NiB (Cmcm)
functional: DFT-PBE
volume: 8 Å³/atom
experimental value: volume 8.02 Å³/atom (diffraction)

D022 VAl3 (I4/mmm)
functional: DFT-PBEsol
volume: 14 Å³/atom

CuTaW2 (P4mm)
functional: EAM (force field)
remark: doubtful: it relaxed to a cell whose proportions differ from the given one's by over 8%
bulk modulus: 208 GPa

Ag2 Au1 In1 (P-6m2, #187)
functional: DFT (LDA)
remark: doubtful
density of states within about 0.2 eV of the Fermi level: 0.309 states/eV per atom
mean Fermi velocity: 8.760 10⁵ m/s

cubic Laves phase SrIr2
functional: PET-OMAD-S (machine-learned potential)
bulk modulus: 157 GPa
experimental value: bulk modulus 148.7 GPa (cubic Laves phase C15 (MgCu2 type))

vacancy-ordered double perovskite cesium hexaiodoplatinate
functional: DFT-PBEsol
bulk modulus: 11 GPa

In3 P2 Sb1 (I-4m2, #119), constrained to the In3P2As lattice
functional: DFT-HSE06
calculated smallest direct gap: 1.033 eV

Ni2 Sc1 Si2 (Fmmm, #69)
functional: PET-OMAD-S (machine-learned potential)
shear modulus (Hill average): 56.21 GPa
Young's modulus (Hill average): 149.6 GPa
Poisson's ratio (Hill average): 0.331
longitudinal speed of sound in a polycrystal: 6.444 km/s
transverse speed of sound in a polycrystal: 3.240 km/s
elastic Debye temperature: 453.7 K

N3 Sn1 (R-3m, #166)
functional: DFT-PBEsol
shear modulus (Hill average): 50.96 GPa
Young's modulus (Hill average): 131.7 GPa
elastic constant C11: 192.1 GPa
elastic constant C12: 107.2 GPa
elastic constant C13: 42.52 GPa
elastic constant C33: 190.9 GPa

antiperovskite Sr3NSb, under biaxial strain of +2.4% in the (111) plane
functional: WC
calculated band gap: 0.2 eV
experimental value: Sr3NSb (Pm-3m): optical gap 1.15 eV (at an unstated temperature, by diffuse reflectance, on a powder)

AlB2-type niobium diboride (P6/mmm, #191), ε_biax = +2% in the (11-20) plane, all other strains zero
functional: DFT-PBEsol
remark: without LO-TO splitting
highest zone-center phonon frequency: 786 cm-1

TaTiMo (P3m1)
functional: PET-OMat-S (machine-learned potential)
shear modulus (Hill average): 49.46 GPa
Young's modulus (Hill average): 135.5 GPa
elastic constant C11: 231.8 GPa
elastic constant C12: 155.7 GPa
elastic constant C13: 136.9 GPa
elastic constant C33: 236.0 GPa